{"compound": "Ta₃Zr₂N₅", "space_group": "I4/mmm", "method": "PET-OMat-S (machine-learned potential)", "shear modulus (VRH average) [GPa]": 79.12, "Hill-averaged Young's modulus [GPa]": 216.2, "C11 [GPa]": 386.6, "C12 [GPa]": 292.7, "C13 [GPa]": 158.9, "C33 [GPa]": 438.5}
{"compound": "HfSiC₂", "space_group": "R3m", "method": "PET-OMat-S (machine-learned potential)", "remark": "doubtful: the cell is unstable against strain in DFT", "shear modulus (VRH average) [GPa]": 53.65, "Hill-averaged Young's modulus [GPa]": 144.8, "C11 [GPa]": 274.3, "C12 [GPa]": 86.75, "C13 [GPa]": 94.87, "C33 [GPa]": 344.7}
{"compound": "Mg₄PbSe₅", "space_group": "Imm2", "method": "MACE-MPA-0 (machine-learned potential)", "shear modulus (VRH average) [GPa]": 9.76, "Hill-averaged Young's modulus [GPa]": 27.08, "Voigt-Reuss-Hill Poisson ratio ν_VRH": 0.387, "longitudinal wave speed c_L in a polycrystal [km s⁻¹]": 3.663, "polycrystalline shear wave velocity [km s⁻¹]": 1.572, "elastic-constant Debye temperature T_D [K]": 171.3}
{"compound": "Ga4Al2N3P3", "space_group": "Cm", "method": "MACE-MPA-0 (machine-learned potential)", "shear modulus (VRH average) [GPa]": 42.81, "Hill-averaged Young's modulus [GPa]": 111.3, "Voigt-Reuss-Hill Poisson ratio ν_VRH": 0.300, "empirical Vickers hardness estimate [GPa]": 6.464, "longitudinal wave speed c_L in a polycrystal [km s⁻¹]": 6.006, "polycrystalline shear wave velocity [km s⁻¹]": 3.212}
{"compound": "Ga₃PAs₂", "space_group": "P3m1", "method": "LDA", "shear modulus (VRH average) [GPa]": 48.74, "Hill-averaged Young's modulus [GPa]": 121.3, "C11 [GPa]": 152.6, "C12 [GPa]": 46.99, "C13 [GPa]": 37.78}
{"compound": "GeSiO₃", "space_group": "Pm3̄m", "method": "revPBE", "shear modulus (VRH average) [GPa]": 120.3, "Hill-averaged Young's modulus [GPa]": 299.9, "C11 [GPa]": 285.7, "C12 [GPa]": 151.9, "C44 [GPa]": 178.2}
{"compound": "Hg2MgSe2Te", "space_group": "Immm", "method": "PET-MAD-S 1.6 (machine-learned potential)", "shear modulus (VRH average) [GPa]": 19.90, "Hill-averaged Young's modulus [GPa]": 53.31}
{"compound": "HfMgO₃", "space_group": "R32", "method": "GGA-PBEsol", "shear modulus (VRH average) [GPa]": 77.70, "Hill-averaged Young's modulus [GPa]": 201.7, "C11 [GPa]": 286.7, "C12 [GPa]": 132.0, "C13 [GPa]": 101.6}
{"compound": "ordered InGa₀.₅Al₀.₅O₃", "space_group": "Cm", "method": "SevenNet-l3i5+D3(BJ) (machine-learned potential)", "shear modulus (VRH average) [GPa]": 50.14, "Hill-averaged Young's modulus [GPa]": 136.3, "Voigt-Reuss-Hill Poisson ratio ν_VRH": 0.359, "longitudinal wave speed c_L in a polycrystal [km s⁻¹]": 6.219, "polycrystalline shear wave velocity [km s⁻¹]": 2.913, "elastic-constant Debye temperature T_D [K]": 428.0}
{"compound": "ordered SnS₀.₂Se₀.₈", "space_group": "R3̄m", "method": "PET-OMat-S (machine-learned potential)", "shear modulus (VRH average) [GPa]": 22.63, "Hill-averaged Young's modulus [GPa]": 58.75, "C11 [GPa]": 78.03, "C12 [GPa]": 27.13, "C13 [GPa]": 40.76, "C33 [GPa]": 63.52}
{"compound": "InSbSe₂Te", "space_group": "R3m", "method": "LDA", "shear modulus (VRH average) [GPa]": 15.58, "Hill-averaged Young's modulus [GPa]": 41.70, "C11 [GPa]": 87.91, "C12 [GPa]": 39.54, "C13 [GPa]": 29.51}
{"compound": "Ta3WO8", "space_group": "P2/m", "method": "PET-OMat-S (machine-learned potential)", "remark": "doubtful: it relaxed to a cell whose proportions differ from the given one's by over 8%", "shear modulus (VRH average) [GPa]": 83.16, "Hill-averaged Young's modulus [GPa]": 221.2, "Voigt-Reuss-Hill Poisson ratio ν_VRH": 0.330, "longitudinal wave speed c_L in a polycrystal [km s⁻¹]": 5.827, "polycrystalline shear wave velocity [km s⁻¹]": 2.937, "elastic-constant Debye temperature T_D [K]": 425.1}
{"compound": "Ge₃CO₈", "space_group": "C2", "system": "fixed Si₃CO₈ cell", "method": "MACE-MPA-0 (machine-learned potential)", "shear modulus (VRH average) [GPa]": 29.14, "Hill-averaged Young's modulus [GPa]": 71.47}
{"compound": "ordered Ge₁.₅Sn₁.₅N₄", "space_group": "R3", "method": "PET-OMAD-S (machine-learned potential)", "shear modulus (VRH average) [GPa]": 51.87, "Hill-averaged Young's modulus [GPa]": 137.1, "C11 [GPa]": 204.7, "C12 [GPa]": 81.37, "C13 [GPa]": 77.60, "C33 [GPa]": 277.6}
{"compound": "Sn2P", "space_group": "I41/amd", "method": "MACE-MPA-0 (machine-learned potential)", "shear modulus (VRH average) [GPa]": 21.36, "Hill-averaged Young's modulus [GPa]": 56.19, "C11 [GPa]": 110.2, "C12 [GPa]": 13.84, "C13 [GPa]": 27.69, "C33 [GPa]": 97.22}
{"compound": "ordered Ta₁.₅Nb₁.₅Si₂", "space_group": "Amm2", "method": "MACE-MPA-0 (machine-learned potential)", "shear modulus (VRH average) [GPa]": 127.5, "Hill-averaged Young's modulus [GPa]": 323.3, "Voigt-Reuss-Hill Poisson ratio ν_VRH": 0.269, "longitudinal wave speed c_L in a polycrystal [km s⁻¹]": 6.332, "polycrystalline shear wave velocity [km s⁻¹]": 3.562, "elastic-constant Debye temperature T_D [K]": 473.9}
{"compound": "Ni₂Co₃Fe₃", "space_group": "Pmmm", "method": "EAM (force field)", "shear modulus (VRH average) [GPa]": 51.42, "Hill-averaged Young's modulus [GPa]": 138.6, "Voigt-Reuss-Hill Poisson ratio ν_VRH": 0.347, "longitudinal wave speed c_L in a polycrystal [km s⁻¹]": 5.084, "polycrystalline shear wave velocity [km s⁻¹]": 2.459, "elastic-constant Debye temperature T_D [K]": 367.0}
{"compound": "Nb₂WCN₂", "space_group": "P6̄m2", "method": "MACE-MPA-0 (machine-learned potential)", "shear modulus (VRH average) [GPa]": 109.9, "Hill-averaged Young's modulus [GPa]": 293.9, "C11 [GPa]": 444.8, "C12 [GPa]": 206.3, "C13 [GPa]": 212.6, "C33 [GPa]": 567.4}
{"compound": "NbN", "space_group": "I4₁md", "experimental value": "NbN (hexagonal epsilon, P63/mmc): shear modulus 201 GPa (ceramic, 300 K, ultrasonic measurements); NbN (hexagonal): Young's modulus 480 GPa", "method": "PET-MAD-S 1.6 (machine-learned potential)", "shear modulus (VRH average) [GPa]": 213.3, "Hill-averaged Young's modulus [GPa]": 516.7, "C11 [GPa]": 643.9, "C12 [GPa]": 145.4, "C13 [GPa]": 142.0, "C33 [GPa]": 542.3}
{"compound": "NiCoRu₂Si₈", "space_group": "R3m", "method": "MACE-MPA-0 (machine-learned potential)", "shear modulus (VRH average) [GPa]": 19.91, "Hill-averaged Young's modulus [GPa]": 57.43, "C11 [GPa]": 191.2, "C12 [GPa]": 142.7, "C13 [GPa]": 151.5, "C33 [GPa]": 230.1}
{"compound": "PbGe₃", "space_group": "C2/m", "method": "PET-OMat-S (machine-learned potential)", "shear modulus (VRH average) [GPa]": 23.35, "Hill-averaged Young's modulus [GPa]": 59.80, "Voigt-Reuss-Hill Poisson ratio ν_VRH": 0.281, "longitudinal wave speed c_L in a polycrystal [km s⁻¹]": 3.517, "polycrystalline shear wave velocity [km s⁻¹]": 1.941, "elastic-constant Debye temperature T_D [K]": 210.9}
{"compound": "GaSr₆P₅", "space_group": "P6₃/mcm", "method": "PET-OMAD-S (machine-learned potential)", "shear modulus (VRH average) [GPa]": 22.74, "Hill-averaged Young's modulus [GPa]": 56.41, "C11 [GPa]": 66.80, "C12 [GPa]": 17.43, "C13 [GPa]": 21.55, "C33 [GPa]": 72.05}
{"compound": "ThIrZn", "space_group": "P-62m", "method": "MACE-MPA-0 (machine-learned potential)", "shear modulus (VRH average) [GPa]": 39.02, "Hill-averaged Young's modulus [GPa]": 105.5, "C11 [GPa]": 162.5, "C12 [GPa]": 80.22, "C13 [GPa]": 103.5, "C33 [GPa]": 168.2}
{"compound": "AgSO₃", "space_group": "P2₁/m", "method": "MACE-MPA-0+D3(BJ) (machine-learned potential)", "shear modulus (VRH average) [GPa]": 16.57, "Hill-averaged Young's modulus [GPa]": 44.60, "Voigt-Reuss-Hill Poisson ratio ν_VRH": 0.346}
{"compound": "Ru₃Ta₃P₂", "space_group": "Pm", "method": "PET-OMat-S (machine-learned potential)", "remark": "doubtful: it relaxed to a cell whose proportions differ from the given one's by over 8%", "shear modulus (VRH average) [GPa]": 72.52, "Hill-averaged Young's modulus [GPa]": 194.6, "Voigt-Reuss-Hill Poisson ratio ν_VRH": 0.342, "longitudinal wave speed c_L in a polycrystal [km s⁻¹]": 4.979, "polycrystalline shear wave velocity [km s⁻¹]": 2.441, "elastic-constant Debye temperature T_D [K]": 327.4}
{"compound": "TiSiO4", "space_group": "Cmmm", "method": "GGA-PBE", "shear modulus (VRH average) [GPa]": 144.4, "Hill-averaged Young's modulus [GPa]": 359.8}
{"compound": "rock-salt LaSb", "space_group": "Fm3̄m", "method": "PET-OMat-S (machine-learned potential)", "shear modulus (VRH average) [GPa]": 26.27, "Hill-averaged Young's modulus [GPa]": 66.96, "C11 [GPa]": 120.3, "C12 [GPa]": 14.11, "C44 [GPa]": 15.70}
{"compound": "Ag₃Sb", "space_group": "Pm3̄m", "method": "SevenNet-l3i5 (machine-learned potential)", "shear modulus (VRH average) [GPa]": 12.74, "Hill-averaged Young's modulus [GPa]": 36.26, "C11 [GPa]": 97.49, "C12 [GPa]": 68.90, "C44 [GPa]": 11.80, "Voigt-Reuss-Hill Poisson ratio ν_VRH": 0.423}
{"compound": "RuCoSc₂O₆", "space_group": "C2/m", "method": "SevenNet-l3i5 (machine-learned potential)", "shear modulus (VRH average) [GPa]": 31.64, "Hill-averaged Young's modulus [GPa]": 84.70, "Voigt-Reuss-Hill Poisson ratio ν_VRH": 0.339, "longitudinal wave speed c_L in a polycrystal [km s⁻¹]": 5.114, "polycrystalline shear wave velocity [km s⁻¹]": 2.526, "elastic-constant Debye temperature T_D [K]": 373.1}
{"compound": "ordered Zr₀.₂₅Hf₀.₇₅O₂", "space_group": "Cmmm", "method": "LDA", "shear modulus (VRH average) [GPa]": 104.1, "Hill-averaged Young's modulus [GPa]": 271.7, "Voigt-Reuss-Hill Poisson ratio ν_VRH": 0.306, "longitudinal wave speed c_L in a polycrystal [km s⁻¹]": 6.603, "polycrystalline shear wave velocity [km s⁻¹]": 3.493}
{"compound": "CrTa₂C₃", "space_group": "Immm", "method": "MACE-MPA-0 (machine-learned potential)", "shear modulus (VRH average) [GPa]": 149.7, "Hill-averaged Young's modulus [GPa]": 386.6, "Voigt-Reuss-Hill Poisson ratio ν_VRH": 0.291, "longitudinal wave speed c_L in a polycrystal [km s⁻¹]": 6.502, "polycrystalline shear wave velocity [km s⁻¹]": 3.530, "elastic-constant Debye temperature T_D [K]": 537.8}
{"compound": "SnCdO₂Se", "space_group": "P4/mmm", "method": "PET-OMat-S (machine-learned potential)", "shear modulus (VRH average) [GPa]": 41.43, "Hill-averaged Young's modulus [GPa]": 106.1, "C11 [GPa]": 263.6, "C12 [GPa]": 65.21, "C13 [GPa]": 26.80, "C33 [GPa]": 83.56}